MgYSc(100) (P4/nmm) (5.0 Å film) was studied in SevenNet-l3i5 (machine-learned potential), where its surface energy equals 0.78 J/m2.
Within r²SCAN+rVV10, a neutral Li interstitial in CoMnO3 (R-3) (40-atom cell) is found to have a net spin moment of the cell of 1 μB and a largest spin moment on one atom of 2.707 μB.
InGa4As4Sb(100) (Imm2) (8.3 Å film) was studied in PBEsol, where its electron affinity equals 4.06 eV.
BaIrO3(10-10) (P6_3mc) (4.9 Å film) was studied in PBEsol, where its density of states within about 0.2 eV of the Fermi level equals 0.357 states/eV per atom.
ordered CaMg1.5Zn0.5 (P6_3/mmc) was studied in HSE06, where its density of states within about 0.4 eV of the Fermi level equals 0.488 states/eV per atom.
Sb(Cu) in fcc Cu (1 in 27) was studied in r²SCAN+SOC (remark: doubtful), where its density of states within about 0.4 eV of the Fermi level equals 0.314 states/eV per atom.
Within rev-vdW-DF2, Bi(Sn) in HfSnS2Se2 (P-3m1) (1 in 4) (remark: doubtful) is found to have a net spin moment of the cell of 0.359 μB and a largest spin moment on one atom of 0.036 μB.
In3Bi3Te2Se4 (P1) was studied in B3PW91 (remark: doubtful: it includes the strain energy of another functional's geometry), where its energy of mixing from InBiTe2 and InBiSe2 in the R3m structure equals 7.187 meV/atom.
Cd2Al8As7PS2 (Pm) was studied in MS0, where its hole mass (harmonic mean over directions) equals 0.352 m_e and its median energy of the optical transitions equals 5.234 eV.
Within PBEsol, a neutral Ti vacancy in Ti2VO6 (P42/mnm) (36-atom cell) is found to have a net spin moment of the cell of 0.000 μB and a largest spin moment on one atom of 0.000 μB.
Within BEEF-vdW, Rh4Co(10-11) (R-3m) (9.2 Å film) (remark: doubtful: it includes the strain energy of another functional's geometry) is found to have a surface energy of 2.29 J/m2.
Sn substituting for In in HfAu2In (Fm-3m) (1 in 8) was studied in r²SCAN+rVV10 (remark: doubtful: it includes the strain energy of another functional's geometry), where its substitution energy equals 0.81 eV.
Within PBEsol, neutral v(Ni) (next to 6 Mn, 4 Ni and 2 Pt) in Mn5PtNi6 (Pmmm) (24-atom cell) is found to have a mean outward shift of the defect site's first shell of neighbours of -0.030 Å and a largest shift of a host atom of 0.165 Å.
Y8C4Bi (C2/m) was studied in r2SCAN, where its formation energy equals -0.51 eV/atom.
Ti2NiAl3 (P6_3/mmc) was studied in EAM (force field) (remark: doubtful: it relaxed to a cell whose proportions differ from the given one's by over 8%), where its volume equals 16.0 Å³/atom.
Neutral v(S) (3-fold site) in AuSbOS (P2_1) (32-atom cell, from the pure elements) was studied in PBEsol, where its formation energy equals 1.38 eV.
Within SevenNet-l3i5 (machine-learned potential), MgSO4 (F-43m) is found to have a volume of 20.1 Å³/atom. When MgSO4 (Pnma) is measured, the volume is 11.30 Å³/atom (4 K, diffraction).
Within HSE06, a neutral Hf vacancy (site 1 of 2) in Hf2TaNb3N6 (P3m1) (48-atom cell) is found to have a density of states within about 0.4 eV of the Fermi level of 0.196 states/eV per atom.
Within HSEsol, DyAl(110) (Pm-3m) (5.0 Å film) (remark: doubtful: the cells may be in different spin or electronic states, so their differences needn't come from the stated change) is found to have a net magnetic moment of 2.58 μB/atom.
Ca2PdCuP2 (P-6m2) was studied in PBEsol, where its density of states within about 0.4 eV of the Fermi level equals 0.346 states/eV per atom.
TaWN(11-20) (P3m1) (6.1 Å film) was studied in PBEsol, where its work function equals 3.79 eV.
Within HSE12, the (001) surface of CoCr2Te4 (C2/m) (11.6 Å film) is found to have a net magnetic moment of 1.02 μB/atom.
Mn(Ta) in D022 TaAl3 (20% Mn) was studied in PBEsol, where its density of states within about 0.4 eV of the Fermi level equals 0.229 states/eV per atom, its spin polarisation near the Fermi level equals 2.74 %, its net spin moment of the cell equals 2.109 μB and its largest spin moment on one atom equals 2.220 μB.
Ag2SiSeTe2(010) (Cmc2_1) (7.4 Å film) was studied in HSE06, where its ionization energy equals 5.71 eV.